{"formula": "hexagonal BaAu₂", "sg": "P6/mmm, hexagonal", "xc": "vdW-DF", "average DOS within approximately ±0.2 eV of the Fermi level [states/eV per atom]": 0.299, "average band velocity magnitude at EF [10⁵ m/s]": 7.191, "GH [GPa]": 16.52, "polycrystalline Young's modulus (Hill) [GPa]": 44.15, "C11 [GPa]": 78.41, "C12 [GPa]": 51.18}
{"formula": "SrFeSn3", "sg": "I4mm", "xc": "optB88-vdW", "average DOS within approximately ±0.2 eV of the Fermi level [states/eV per atom]": 0.686, "spin polarization near the Fermi level [%]": -46.43, "maximum local spin moment [μB]": 1.759}
{"formula": "orthorhombic SrCuO₂", "sg": "Cmcm, orthorhombic", "case": "[001] axis strained uniaxially by -1.2%", "xc": "DFT-PBEsol", "average DOS within approximately ±0.2 eV of the Fermi level [states/eV per atom]": 0.171, "ΔE vs. the undeformed cell [meV per atom]": 1.330, "uniaxial stress (tension positive) [GPa]": -2.329}
{"formula": "orthorhombic ZnSnBi₂", "sg": "Pmmn, orthorhombic", "case": "[001] axis strained uniaxially by -1%", "xc": "DFT-PBEsol", "average DOS within approximately ±0.2 eV of the Fermi level [states/eV per atom]": 0.476, "ΔE vs. the undeformed cell [meV per atom]": 0.296, "uniaxial stress (tension positive) [GPa]": -0.312}
{"formula": "hexagonal Hf₃Ti₃CoSeS", "sg": "P6̄, hexagonal", "case": "ε_biax = -1.6% in the (0001) plane", "xc": "DFT-r2SCAN", "average DOS within approximately ±0.2 eV of the Fermi level [states/eV per atom]": 0.598, "mean biaxial stress (tension positive) [GPa]": -4.106}
{"formula": "NbPt5Zn2", "sg": "I4/mmm", "case": "-2% biaxial strain in the (001) plane", "xc": "MS-PBEl", "average DOS within approximately ±0.2 eV of the Fermi level [states/eV per atom]": 0.384}
{"formula": "Mo2Sb3", "sg": "R-3c", "xc": "v2-sregTM", "average DOS within approximately ±0.2 eV of the Fermi level [states/eV per atom]": 0.977}
{"formula": "Ti5Sb", "sg": "Cmmm", "xc": "optB88-vdW", "average DOS within approximately ±0.2 eV of the Fermi level [states/eV per atom]": 1.198}
{"formula": "trigonal VMo₅N₃", "sg": "P3m1, trigonal", "xc": "mBEEF", "average DOS within approximately ±0.2 eV of the Fermi level [states/eV per atom]": 0.612}
{"formula": "orthorhombic MnFe₅Pd₂", "sg": "Pmmm, orthorhombic", "case": "ε_biax = +2% in the (001) plane", "xc": "DFT-r2SCAN", "average DOS within approximately ±0.2 eV of the Fermi level [states/eV per atom]": 0.614, "spin polarization near the Fermi level [%]": -54.92, "maximum local spin moment [μB]": 3.863, "ΔE vs. the undeformed cell [meV per atom]": 3.868, "mean biaxial stress (tension positive) [GPa]": 2.200}
{"formula": "L10 CoPt", "case": "ε_biax = -0.75% in the (001) plane", "xc": "DFT-r2SCAN", "average DOS within approximately ±0.2 eV of the Fermi level [states/eV per atom]": 0.727, "average band velocity magnitude at EF [10⁵ m/s]": 4.678, "spin polarization near the Fermi level [%]": -58.07, "maximum local spin moment [μB]": 2.152, "mean biaxial stress (tension positive) [GPa]": -3.196, "expt.": "CoPt (P4/mmm): ordered moment 1.7 μB (for Co, on a powder)"}
{"formula": "orthorhombic Mo₃Ga₄", "sg": "Immm, orthorhombic", "case": "using the Nb₃Ga₄ cell parameters", "xc": "DFT-PBEsol", "average DOS within approximately ±0.2 eV of the Fermi level [states/eV per atom]": 0.951}
{"formula": "Ti2W3Ni", "sg": "C2", "case": "at 2 GPa", "xc": "DFT-PBEsol", "average DOS within approximately ±0.2 eV of the Fermi level [states/eV per atom]": 0.961}
{"formula": "Cr2TaMoC4", "sg": "Pmm2", "xc": "WC", "average DOS within approximately ±0.2 eV of the Fermi level [states/eV per atom]": 0.493}
{"formula": "tetragonal CaIn₂Sb", "sg": "P4/mmm, tetragonal", "xc": "DFT-HSE06", "average DOS within approximately ±0.2 eV of the Fermi level [states/eV per atom]": 0.398}
{"formula": "monoclinic HfMnAu₆", "sg": "C2/m, monoclinic", "xc": "DFT-PBEsol", "average DOS within approximately ±0.2 eV of the Fermi level [states/eV per atom]": 0.407, "spin polarization near the Fermi level [%]": -14.00, "GH [GPa]": 41.91, "polycrystalline Young's modulus (Hill) [GPa]": 116.0, "maximum local spin moment [μB]": 4.119, "Voigt-Reuss-Hill Poisson ratio ν_VRH": 0.384}
{"formula": "HfTi2Cr2N5", "sg": "R3m", "case": "+1.6% biaxial strain in the (0001) plane", "xc": "r²SCAN+rVV10", "average DOS within approximately ±0.2 eV of the Fermi level [states/eV per atom]": 0.261, "spin polarization near the Fermi level [%]": -12.70, "maximum local spin moment [μB]": 2.537}
{"formula": "orthorhombic La₃Li₂Sn₂", "sg": "Immm, orthorhombic", "case": "using the La₃Zn₂Sn₂ cell parameters", "xc": "DFT-r2SCAN", "average DOS within approximately ±0.2 eV of the Fermi level [states/eV per atom]": 0.918}
{"formula": "MoB", "sg": "I41/amd", "case": "-4.5% uniaxial strain along [001], other dimensions held", "xc": "DFT-HSE06", "average DOS within approximately ±0.2 eV of the Fermi level [states/eV per atom]": 0.264, "ΔE vs. the undeformed cell [meV per atom]": 44.22, "uniaxial stress (tension positive) [GPa]": -32.88}
{"formula": "cubic Ti₃Sn", "sg": "Pm3̄m, cubic", "case": "+2.4% equibiaxial strain in (110), other strain components zero", "xc": "DFT-PBEsol", "average DOS within approximately ±0.2 eV of the Fermi level [states/eV per atom]": 1.510, "average band velocity magnitude at EF [10⁵ m/s]": 1.801, "ΔE vs. the undeformed cell [meV per atom]": 17.53, "mean biaxial stress (tension positive) [GPa]": 6.318}
{"formula": "cubic ScHfIrCo", "sg": "F4̄3m, cubic", "case": "ε_biax = -2% in the (110) plane", "xc": "MS-PBEl", "average DOS within approximately ±0.2 eV of the Fermi level [states/eV per atom]": 0.328, "average band velocity magnitude at EF [10⁵ m/s]": 4.862, "spin polarization near the Fermi level [%]": 63.84, "maximum local spin moment [μB]": 1.365}
{"formula": "trigonal Ca₂PdAu₃In₂", "sg": "P3m1, trigonal", "case": "ε_biax = +1% in the (0001) plane", "xc": "DFT-PBEsol", "average DOS within approximately ±0.2 eV of the Fermi level [states/eV per atom]": 0.473, "ΔE vs. the undeformed cell [meV per atom]": 2.152, "mean biaxial stress (tension positive) [GPa]": 1.562}
{"formula": "Pt2Au3", "sg": "R-3m", "xc": "DFT-r2SCAN", "average DOS within approximately ±0.2 eV of the Fermi level [states/eV per atom]": 0.433}
{"formula": "monoclinic FeCo₃Pt", "sg": "P2₁/m, monoclinic", "case": "+1.5% equibiaxial strain in (001), other strain components zero", "xc": "DFT-HSE06", "average DOS within approximately ±0.2 eV of the Fermi level [states/eV per atom]": 0.280, "spin polarization near the Fermi level [%]": -31.36, "maximum local spin moment [μB]": 3.425}